First-principles data

## SnHfO4 (space group Cmmm, orthorhombic)
GGA-PBEsol results
hole mass (harmonic mean over directions): 1.714 m_e
shear modulus (Hill average): 96.07 GPa
Young's modulus (Hill average): 249.7 GPa
Poisson's ratio (Hill average): 0.299
longitudinal speed of sound in a polycrystal: 6.430 km/s

## vacancy-ordered double perovskite cesium hexachlorostannate
GLLB-SC results
remark: doubtful
hole mass (harmonic mean over directions): 2.220 m_e

## delafossite ScCuO2 (space group R-3m), +1% biaxial strain in the (10-10) plane
GGA-PBEsol results
remark: doubtful
hole mass (harmonic mean over directions): 0.908 m_e

## lead metaniobate (PbNb2O6) (space group P-31m, trigonal)
r²SCAN results
hole mass (harmonic mean over directions): 0.670 m_e

## lithium zirconium nitride (Li2ZrN2) (space group P-3m1, trigonal)
DFT-LDA results
hole mass (harmonic mean over directions): 0.498 m_e

## Bi2O2Se (space group I4/mmm)
GGA-PBEsol results
hole mass (harmonic mean over directions): 0.475 m_e
measured: hole mass = 0.3 m_e (single crystal, transverse, ARPES)

## gallium phosphide (GaP), -1% biaxial strain parallel to (001)
r²SCAN results
hole mass (harmonic mean over directions): 0.230 m_e
energy relative to the unstrained cell: 1.950 meV/atom
mean in-plane stress, positive in tension: -1.567 GPa
measured: unstrained GaP (F-43m): hole mass = 0.5 m_e (298 K)

## CsAu (space group Pm-3m), -3.6% uniaxial strain along [001]
GGA-PBE results
hole mass (harmonic mean over directions): 0.142 m_e

## GeC (space group R-3m), +2.4% uniaxial strain along [0001], other dimensions held
GGA-PBEsol results
remark: doubtful: the gap is so narrow that the bands may be inverted
hole mass (harmonic mean over directions): 0.300 m_e

## K2Te (space group Fm-3m), +2% uniaxial strain along [001]
GGA-PBE results
remark: doubtful
hole mass (harmonic mean over directions): 2.435 m_e

## cadmium gallium selenide (CdGa2Se4) (space group I-4, tetragonal), using the CdGa2S4 cell parameters
DFT-LDA results
hole mass (harmonic mean over directions): 0.211 m_e

## ScGaAl2N4 (space group P4mm, tetragonal)
GGA-PBE results
hole mass (harmonic mean over directions): 0.325 m_e